{"compound": "orthorhombic Ga4 In1 P4 Sb1 (100) surface", "space_group": "No. 44", "system": "film thickness 4.0 Å", "method": "HISS", "calculated band gap [eV]": 2.5}
{"compound": "orthorhombic Ge1 O8 Si1 Sn2", "space_group": "No. 44", "method": "MS-PBEl", "calculated band gap [eV]": 2.4}
{"compound": "TiRuPtAl", "space_group": "P4mm", "system": "(110) surface, 11.1 Å film", "method": "r2SCAN+D3(BJ)", "calculated band gap [eV]": 0.0}
{"compound": "monoclinic Mn1 Ni1 S4", "space_group": "No. 12", "system": "sheet, thickness 1 layer", "method": "PBEsol+DMFT", "calculated band gap [eV]": 0.0}
{"compound": "KCNS", "space_group": "Pbcm", "system": "(010) surface, 9.9 Å film", "method": "vdW-DF-C09", "calculated band gap [eV]": 4.2}
{"compound": "tetragonal Co1 Fe1 Ge2 Sc1 (100) surface", "space_group": "No. 119", "system": "film thickness 3.9 Å", "method": "LDA", "calculated band gap [eV]": 0.0}
{"compound": "orthorhombic Ba2 Bi2 Zn1", "space_group": "No. 72", "method": "HSE06", "calculated band gap [eV]": 0.6}
{"compound": "orthorhombic Ir6 Ti5 Zn1 (001) surface", "space_group": "No. 71", "system": "film thickness 6.2 Å", "method": "LDA", "calculated band gap [eV]": 0.0}
{"compound": "hexagonal Cu3 Sn1", "space_group": "No. 194", "experiment": "Cu3 Sn1 (Cmcm): band gap = 0 eV (metallic, no gap)", "method": "r2SCAN", "calculated band gap [eV]": 0.0}
{"compound": "β-NaFeO2-type CdGeN2 (010) surface", "system": "film thickness 3.4 Å", "method": "HSE06", "calculated band gap [eV]": 2.4}
{"compound": "hexagonal C2 Sb1 Sc4 Te1 (11-20) surface", "space_group": "No. 187", "system": "film thickness 8.6 Å", "method": "HSE06", "calculated band gap [eV]": 0.0}
{"compound": "orthorhombic C2N2H5Cl", "space_group": "No. 36", "method": "vdW-DF-cx", "calculated band gap [eV]": 5.0}
{"compound": "orthorhombic As3 Fe2 Ti3 Zr1", "space_group": "No. 38", "method": "HSE06", "calculated band gap [eV]": 0.0}
{"compound": "monoclinic C4 Hf5 N1 (110) surface", "space_group": "No. 12", "system": "film thickness 12.3 Å", "method": "HSE06", "calculated band gap [eV]": 0.0}
{"compound": "tetragonal Ni2 Pd1 Sc3 (110) surface", "space_group": "No. 123", "system": "film thickness 6.7 Å", "method": "HSE06", "calculated band gap [eV]": 0.0}
{"compound": "YHfNi", "space_group": "P4/nmm", "system": "(100) surface, 13.3 Å film", "method": "HSE06", "calculated band gap [eV]": 0.0}
{"compound": "triclinic Co4 S1 Sb4 Te3", "space_group": "No. 1", "method": "OFR2", "calculated band gap [eV]": 0.0}
{"compound": "rhombohedral Lu1 S2 Tl1 (11-20) surface", "space_group": "No. 166", "system": "film thickness 7.7 Å", "method": "HSEsol", "calculated band gap [eV]": 2.3}
{"compound": "cubic Ir1 Mn1 Nb1 Ru1 (110) surface", "space_group": "No. 216", "system": "film thickness 4.4 Å", "method": "PBEsol", "calculated band gap [eV]": 0.0}
{"compound": "VO", "space_group": "P4/nmm", "system": "(100) surface, 9.8 Å film", "method": "HISS", "calculated band gap [eV]": 0.0}
{"compound": "tetragonal As1 B1 Si2 (110) surface", "space_group": "No. 122", "system": "film thickness 5.4 Å", "method": "PBEsol+D3(BJ)", "calculated band gap [eV]": 0.0}
{"compound": "tetragonal Ir1 Zr3 (100) surface", "space_group": "No. 121", "system": "film thickness 13.3 Å", "experiment": "bulk Ir1 Zr3 (I-42m): band gap = 0 eV (a metal, no gap)", "method": "PBEsol", "calculated band gap [eV]": 0.0}
{"compound": "monoclinic Ca2 La1 O6 Sb1 (001) surface", "space_group": "No. 14", "system": "film thickness 4.1 Å", "method": "HSE06", "calculated band gap [eV]": 2.9}
{"compound": "monoclinic Co4 Ir8 Mo1 Ta3", "space_group": "No. 8", "method": "PBEsol", "calculated band gap [eV]": 0.0}
{"compound": "tetragonal Pt5 Sb1 Sc1", "space_group": "No. 123", "method": "HSEsol", "calculated band gap [eV]": 0.0}
{"compound": "hexagonal Ni1 Si1 Ti1", "space_group": "No. 189", "method": "BEEF-vdW", "calculated band gap [eV]": 0.0}
{"compound": "orthorhombic ordered Nb0.75Ta0.25", "space_group": "No. 69", "method": "PBEsol", "calculated band gap [eV]": 0.0}
{"compound": "monoclinic Pd1 Pt1 S1 Se3", "space_group": "No. 8", "method": "r2SCAN+D3(BJ)", "remark": "doubtful: the gap is so narrow that the bands may be crossed or inverted", "calculated band gap [eV]": 0.1}
{"compound": "Gd1 La2 O3", "system": "(10-10) film, thickness: approx. 9 Å, indexing: ordered cell, substitution: Lu for outermost La", "method": "HSE06", "calculated band gap [eV]": 0.0}
{"compound": "monoclinic Br4 Ca1 K2 (100) surface", "space_group": "No. 12", "system": "film thickness 18.3 Å", "method": "N12-SX", "calculated band gap [eV]": 5.2}
{"compound": "monoclinic Pt3 S5 Se5 Ti2", "space_group": "No. 8", "system": "sheet, thickness 1 layer", "method": "rVV10", "remark": "doubtful: the cells may differ in a second way, such as a distortion that only some of them made, so their differences needn't come from the stated change", "calculated band gap [eV]": 0.8}
{"compound": "Hf2TaS3Te3", "space_group": "Cm", "system": "sheet, 2 layers", "method": "HSE06+D3(BJ)", "calculated band gap [eV]": 0.0}